Q: What does r2SCAN+rVV10 give for IrSbPS4Cl3 (space group P-1)?
A: The theoretical E_gap is 1.74 eV.

Q: What does HSEsol give for La2O2Te (space group I4/mmm)?
A: The theoretical E_gap is 2.75 eV.

Task: estimate the DFT-HSE06 result for β-Li3PO4 (space group Pmn21).
Answer: theoretical E_gap 8.01 eV
Experimentally, Li3PO4 (Pnma) has an optical gap of 8.16 eV (single crystal, 293 K, optical absorption edge at K = 100 cm-1).

Task: estimate the HSE06 with spin-orbit coupling result for Cd3GeTe4 (space group I-42m).
Answer: theoretical E_gap 1.36 eV

Q: What does DFT-r2SCAN give for MgPtIn (space group F-43m)?
A: The theoretical E_gap is 0.00 eV.

Q: What does DFT-HSE06 give for AgBiI4 (space group P2/c)?
A: The theoretical E_gap is 2.86 eV.
When AgBiI4 (rudorffite, hexagonal setting, R-3m) is measured, the band gap is 1.72 eV (powder, UV-vis diffuse reflectance).

Task: estimate the r2SCAN+rVV10 result for NbOF3 (space group Imm2).
Answer: theoretical E_gap 4.03 eV

Q: What does DFT-HSE06 give for La5Bi3 (space group P63/mcm)?
A: The theoretical E_gap is 0.00 eV.

Q: What does DFT-HSE06 give for YCuMgS3 (space group Pnma)?
A: The theoretical E_gap is 2.17 eV.

Q: What does DFT-HSE06 give for Ge3F8 (space group P2_1/c)?
A: The theoretical E_gap is 5.87 eV.

Task: estimate the DFT-HSE06 result for beta-Si3N4.
Answer: theoretical E_gap 5.77 eV
When Si3N4 (amorphous) is measured, the band gap is 5.0 eV (stoichiometric).

Q: What does DFT-HSE06 give for CaMgSiS4 (space group Pnma)?
A: The theoretical E_gap is 4.33 eV.

Task: estimate the DFT-HSE06 result for Sr2AlO3F (space group P4/nmm).
Answer: theoretical E_gap 5.13 eV

Task: estimate the DFT-HSE06 result for Sb18IF53 (space group P1).
Answer: theoretical E_gap 4.55 eV

Q: What does DFT-HSE06 give for NdHfSbO6 (space group P312) (remark: 4f levels left out)?
A: The theoretical E_gap is 5.24 eV.

Task: estimate the DFT-r2SCAN result for V2O(BO3) (space group Pnma).
Answer: theoretical E_gap 0.00 eV

Task: estimate the DFT-HSE06 result for BiW2Se3SBr2Cl (space group P1).
Answer: theoretical E_gap 0.91 eV

Q: What does DFT-r2SCAN give for BaRh2P4 (space group I4/mmm)?
A: The theoretical E_gap is 0.00 eV.

Task: estimate the DFT-HSE06 result for Ca3Pb2SnTe6 (space group C2/m).
Answer: theoretical E_gap 1.81 eV

Q: What does DFT-r2SCAN give for KIn4 (space group I4/mmm)?
A: The theoretical E_gap is 0.00 eV.

Q: What does DFT-HSE06 give for BaSrLaAlO5 (space group Pnma)?
A: The theoretical E_gap is 4.94 eV.

Q: What does DFT-HSE06 give for Mg2CdSe3 (space group P-3m1)?
A: The theoretical E_gap is 1.75 eV.

Task: estimate the DFT-HSE06 result for Cu16Cd8Sn7MoTe24Se7F (space group Cm).
Answer: theoretical E_gap 0.44 eV

Q: What does r2SCAN+rVV10 give for Ca2BiRu2O7 (space group Cmc2_1)?
A: The theoretical E_gap is 0.00 eV.

Q: What does DFT-HSE06 give for Ba4Be4Ge19 (space group I-43m)?
A: The theoretical E_gap is 0.78 eV.

Task: estimate the r2SCAN+rVV10 result for SnNbO3F (space group P21/c).
Answer: theoretical E_gap 2.00 eV

Q: What does DFT-r2SCAN give for purple plague (AuAl2)?
A: The theoretical E_gap is 0.00 eV.
Measurements on AuAl2 (Fm-3m) find a band gap of 0 eV (a metal, no gap).

Task: estimate the DFT-r2SCAN result for LiNiAlBr6 (space group C2).
Answer: theoretical E_gap 2.21 eV

Task: estimate the DFT-r2SCAN result for CoNi3 (space group R-3m).
Answer: theoretical E_gap 0.00 eV

Q: What does DFT-HSE06 give for BaTbCuSeS2 (space group Pnma) (remark: 4f levels left out)?
A: The theoretical E_gap is 1.95 eV.

Q: What does DFT-HSE06 give for Ag3CuAl4Ge4S16 (space group P-4)?
A: The theoretical E_gap is 3.27 eV.

Q: What does DFT-r2SCAN give for Ca2Pd5Cu5 (space group Pmmm)?
A: The theoretical E_gap is 0.00 eV.